Computed values

With PBE, we obtain for magnesium aluminum hafnium oxide (MgAl2HfO6) (space group P4/mmm) an electron effective mass of 0.35 m_e.
With PBE, we obtain for platinum nickel silicide (Pt3NiSi4) (space group Pm) (-1% biaxial strain in the (001) plane) a density of states within about 0.2 eV of the Fermi level of 0.290 states/eV per atom, an energy relative to the unstrained cell of 2.567 meV/atom and a mean in-plane stress, positive in tension of -2.757 GPa.
Calculations on the Fe-Pt-Ni compound Fe8PtNi3 (space group P-3m1) (+1.5% uniaxial strain along [0001]) with PBEsol yield a calculated band gap of 0.00 eV.
Calculations on LiSbS2 (space group I41/amd) with WC yield a calculated band gap of 0.00 eV.
With PBE, we obtain for gold lead oxide (AuPbO2) (space group P63/mmc) a lattice constant a of 3.765 Å, a lattice constant c of 12.42 Å, a density of 9.502 g/cm³ and a mean distance to the nearest neighbour of 2.101 Å.
With PBE0@PBE, we obtain for Al6AsP5 (space group P-4m2) (at 3 GPa) a calculated band gap of 2.69 eV.
With PBEsol, we obtain for normal spinel magnesium gallium oxide (at 1.5 GPa) a calculated smallest direct gap of 3.329 eV.
With PBEsol, we obtain for marcasite-type ruthenium diarsenide (space group Pnnm) an electron effective mass of 0.73 m_e.
With r2SCAN+D3(BJ), we obtain for hafnium tin sulfide (HfSnS4) (space group P-3m1) (+1.6% uniaxial strain along [11-20], other dimensions held) an energy relative to the unstrained cell of 2.411 meV/atom and a uniaxial stress, positive in tension of 2.221 GPa.
Calculations on yttrium indium nitride (YInN2) (space group R-3m) (on the lattice of ScInN2) with r2SCAN yield a calculated smallest direct gap of 3.287 eV.
Calculations on Ga2NP (space group P3m1) with PET-MAD-S 1.6 (machine-learned potential) (remark: without LO-TO splitting) yield a highest zone-center phonon of 575 cm-1.
Calculations on the Mn-Pd-Al compound Mn6Pd7Al13 (space group R-3) with PBE yield a lattice constant a of 15.62 Å and a lattice constant c of 5.306 Å.
With PBE, we obtain for aluminum tantalum niobium oxide (Al2TaNbO8) (space group Cm) (+2.4% biaxial strain in the (001) plane) (remark: doubtful) a hole mass (harmonic mean over directions) of 3.284 m_e.
Calculations on yttrium zinc selenide (Y2ZnSe4) (space group P3m1) (at 1.5 GPa) with PBEsol yield a volume of 30.0 Å³/atom.
With HSE06@PBE, we obtain for ordered SnSe1.25S0.75 (space group Cm) (+4.5% uniaxial strain along [001]) a calculated band gap of 1.30 eV.
With LDA, we obtain for Br3Mg2PSn (space group P4/mmm) a density of states within about 0.2 eV of the Fermi level of 0.146 states/eV per atom.
With LDA, we obtain for SrRuO3 (space group I4/mcm) a density of states within about 0.2 eV of the Fermi level of 0.695 states/eV per atom, a spin polarisation near the Fermi level of -10.58 % and a largest spin moment on one atom of 0.869 μB. Experiment gives SrRuO3 (perovskite, Pnma) an ordered moment of 1.4 μB (for Ru, neutron diffraction).
With PBE+U, we obtain for cadmium manganese niobium oxide (Cd2Mn2Nb2O9) (space group P-3c1) a lattice constant a of 5.543 Å and a lattice constant c of 14.54 Å.
With AM05, we obtain for lutetium yttrium oxide (LuYO3) (space group P3m1) (+0.5% uniaxial strain along [11-20]) a calculated smallest direct gap of 4.470 eV.
Calculations on ordered Ag2Sb0.75As0.25 (space group P4mm) with PBEsol yield a volume of 19.7 Å³/atom.
With r2SCAN+rVV10, we obtain for the Mn-Rh-Ti compound MnRh2Ti (space group Fm-3m) a density of states within about 0.2 eV of the Fermi level of 0.276 states/eV per atom, a spin polarisation near the Fermi level of 19.52 % and a largest spin moment on one atom of 3.971 μB.
With PBEsol, we obtain for VSi5C6 (space group P-4m2) a density of states within about 0.4 eV of the Fermi level of 0.197 states/eV per atom.
Calculations on LaMn2Ni3 (space group P6/mmm) with r2SCAN yield a calculated band gap of 0.00 eV.
With HSE06, we obtain for silver cobaltite (space group R-3m) (+1.5% uniaxial strain along [0001]) (remark: doubtful: the step to a band edge, which was taken from another method's bands, may not hold here) a calculated band gap of 2.66 eV.
Calculations on strontium palladium arsenide (SrPd2As2) (space group P4/nmm) with PBEsol (remark: doubtful: it includes the strain energy of another functional's geometry) yield a formation energy of -0.81 eV/atom.
Calculations on a two-dimensional structure of IMgPZn (+3% uniaxial strain in its plane, at right angles to a shortest lattice vector, other dimensions held) with LDA (remark: doubtful) yield an electron affinity of 2.52 eV.
With PBEsol, we obtain for BeReN2 (space group P63/mmc) a volume of 8.2 Å³/atom.
With PBE, we obtain for the Ni-Ga-Bi compound Ni2GaBi (space group Pmn21) a longest distance from Bi to its first shell of neighbours of 3.443 Å.
With GW (G0W0 from PBE), we obtain for tetragonal SiS2 (space group I-42d) (on the lattice of GeS2) a calculated band gap of 4.60 eV.
Calculations on ordered MoSe1.5Te0.5 (space group P3m1) (-1.5% uniaxial strain along [11-20]) with MACE-MPA-0+D3(BJ) (machine-learned potential) yield a volume of 21.2 Å³/atom.
Calculations on calcium zirconium titanium oxide (Ca2ZrTiO6) (space group P4/mmm) with PBE (remark: doubtful) yield a hole mass (harmonic mean over directions) of 1.446 m_e.
With PBEsol, we obtain for brookite titanium(IV) oxide (space group Pbca) a volume of 10.7 Å³/atom. Experiment gives it a volume of 10.72 Å³/atom (diffraction).